Computed values

At the PBEsol level, the (001) surface of BaTiO3 (C2/m) (18.1 Å film) shows a VBM depth below vacuum of 6.27 eV. At the HSE06 level, the Rh2O3(II)-type Fe2O3(100) surface (10.3-Å-thick slab) shows a VBM depth below vacuum of 5.38 eV. Experimentally, Fe2O3 (hematite (alpha, corundum type), R-3c) has an ionisation energy of 6.6 eV (film, photoelectron spectroscopy). According to mTASK, the HgAsP(11-20) surface (#160) (5.1-Å-thick slab) has a VBM depth below vacuum of 4.46 eV. According to r2SCAN, a two-dimensional crystal of ScPS4 has a VBM depth below vacuum of 6.79 eV.